{"formula": "AuAlO2", "sg": "R-3m", "xc": "SevenNet-0 (machine-learned potential)", "remark": "without LO-TO splitting", "ω_max(Γ) [1/cm]": 659}
{"formula": "ErGa2", "sg": "P6/mmm", "case": "-1% biaxial strain in the (10-10) plane", "xc": "PBEsol", "total magnetic moment per atom [Bohr magnetons per atom]": 0.8}
{"formula": "V6AlP", "sg": "Pm-3", "xc": "SevenNet-l3i5 (machine-learned potential)", "polycrystalline longitudinal elastic wave velocity v_l [km/s]": 6.452, "polycrystalline transverse sound velocity [km/s]": 2.892, "Debye temperature Θ_D from the average sound velocity [K]": 413.5}
{"formula": "LuScSi2O7", "sg": "No. 5", "xc": "PBEsol", "B_0 [GPa]": 160}
{"formula": "Rh3Ge", "sg": "Pm-3m", "xc": "revTPSS", "average DOS within approximately ±0.2 eV of the Fermi level [states/eV per atom]": 1.201, "average Fermi velocity [10⁵ m/s]": 2.379}
{"formula": "Hf5GaSn3", "sg": "No. 193", "case": "-1.5% uniaxial strain along [1-100], other dimensions held", "xc": "PBEsol", "average DOS within approximately ±0.4 eV of the Fermi level [states/eV per atom]": 0.545, "strain energy [meV atom⁻¹]": 3.553, "σ_uniaxial (tensile > 0) [GPa]": -3.806}
{"formula": "Fe3NiO", "sg": "Pm-3m", "case": "on the lattice of Fe3NiN", "xc": "PBEsol", "largest local spin magnetic moment μ_spin [Bohr magnetons]": 2.168}
{"formula": "cristobalite-type boron phosphate", "xc": "PBEsol", "remark": "without LO-TO splitting", "ω_max(Γ) [1/cm]": 1098}
{"formula": "NbWSi", "sg": "No. 189", "xc": "PBEsol", "calculated energy gap [eV]": 0.0}
{"formula": "ordered ZnSe0.5Te0.5", "sg": "No. 166", "xc": "MACE-MPA-0 (machine-learned potential)", "formation energy from the elements [eV atom⁻¹]": -0.3}
{"formula": "ordered Hf0.5Zr0.5Se2", "case": "isolated sheet, -1.5% uniaxial strain along a shortest lattice vector", "xc": "CHGNet 0.3.0+D3(BJ) (machine-learned potential)", "strain energy [meV atom⁻¹]": 0.619, "uniaxial stress as force per unit width (positive for tension) [N/m]": -0.341}
{"formula": "ScIn2AlO6", "sg": "No. 146", "xc": "PBE", "wavenumber of the lowest-lying optical phonon at the Brillouin zone centre (negative if imaginary) [1/cm]": 148.4}
{"formula": "Tb2BiO2", "sg": "No. 139", "case": "-1.5% biaxial strain in the (100) plane", "xc": "PBE", "remark": "doubtful", "strain energy [meV atom⁻¹]": 3.423}
{"formula": "SnGeS2", "sg": "P4/mmm", "xc": "PBEsol", "wavenumber of the lowest-lying optical phonon at the Brillouin zone centre (negative if imaginary) [1/cm]": -151.4}
{"formula": "Y2ScInN4", "sg": "R-3m", "xc": "PBE", "a-axis lattice constant [angstrom]": 3.389, "c-axis length [angstrom]": 32.54, "density ρ [g/cm3]": 6.060, "mean nearest-neighbour distance [angstrom]": 2.364}
{"formula": "YTiO3", "sg": "No. 167", "xc": "SevenNet-0 (machine-learned potential)", "remark": "without LO-TO splitting", "ω_max(Γ) [1/cm]": 584, "experimental value": "YTiO3 (Pnma): highest zone-centre phonon 650 cm⁻¹ (single crystal, 80 K, polarized Raman scattering)"}
{"formula": "ordered Ba0.5Ca0.5TiO3", "sg": "No. 123", "xc": "PET-OMAD-S (machine-learned potential)", "mean atomic volume [A^3/atom]": 12}
{"formula": "KSbO2S", "sg": "No. 99", "case": "+6.75% shear strain between [001] and [110]", "xc": "r²SCAN+D3(BJ)", "calculated energy gap [eV]": 0.0}
{"formula": "Ba2TiTaO6", "sg": "No. 123", "xc": "PBE", "remark": "without LO-TO splitting", "ω_max(Γ) [1/cm]": 581}
{"formula": "Mn2PF", "sg": "No. 166", "xc": "PBE", "largest local spin magnetic moment μ_spin [Bohr magnetons]": 3.812}
{"formula": "Rh3Co3Al2", "sg": "No. 187", "xc": "PBEsol", "density ρ [g/cm3]": 8.912, "mean nearest-neighbour distance [angstrom]": 2.569, "a-axis lattice constant [angstrom]": 5.293, "c-axis length [angstrom]": 4.143, "⟨d_NN⟩ (Rh site, 12-fold coordination) [angstrom]": 2.613}
{"formula": "Y2Tl5In", "sg": "No. 139", "xc": "MACE-MPA-0 (machine-learned potential)", "formation energy from the elements [eV atom⁻¹]": -0.3}
{"formula": "Ta2TiC2", "sg": "No. 166", "case": "on the lattice of Ta2VC2", "xc": "WC", "electronic DOS g(E_F) [states/eV per atom]": 0.219}
{"formula": "In3GaAl2N6", "sg": "No. 156", "xc": "PET-OMAD-S (machine-learned potential)", "remark": "without LO-TO splitting", "ω_max(Γ) [1/cm]": 771}
{"formula": "Lu6AuIn", "sg": "No. 200", "xc": "LAK", "remark": "doubtful: it includes the strain energy of another functional's geometry", "formation energy from the elements [eV atom⁻¹]": -0.2}
{"formula": "CaHg2Sb2", "sg": "No. 139", "case": "at 8 GPa", "xc": "PBEsol", "remark": "doubtful", "mean atomic volume [A^3/atom]": 24}
{"formula": "cubic lead zirconate", "xc": "HSE06@PBE", "calculated energy gap [eV]": 3.5}
{"formula": "ordered PdNi3Ge3.5Si0.5", "sg": "No. 6", "case": "-1% biaxial strain in the (001) plane", "xc": "r2SCAN", "mean atomic volume [A^3/atom]": 14}
{"formula": "K2Co3O4", "sg": "No. 15", "xc": "r2SCAN", "largest local spin magnetic moment μ_spin [Bohr magnetons]": 2.540}
{"formula": "rock-salt InSe", "sg": "Fm-3m", "xc": "PBEsol", "B_0 [GPa]": 60, "experimental value": "bulk modulus 51.2 GPa (rock-salt, high-pressure phase, extrapolated to zero pressure, powder XRD)"}
{"formula": "ordered Hf0.5Zr0.5SnO4", "sg": "No. 115", "xc": "GW (G0W0@PBEsol)", "calculated energy gap [eV]": 4.9}
{"formula": "GaB2As3", "sg": "No. 156", "xc": "PBEsol", "elastic tensor component C44 [GPa]": 65.48, "Poisson's ratio (Voigt–Reuss–Hill average)": 0.214, "empirically predicted hardness H_V [GPa]": 11.03, "polycrystalline longitudinal elastic wave velocity v_l [km/s]": 6.141, "polycrystalline transverse sound velocity [km/s]": 3.702, "Debye temperature Θ_D from the average sound velocity [K]": 479.5}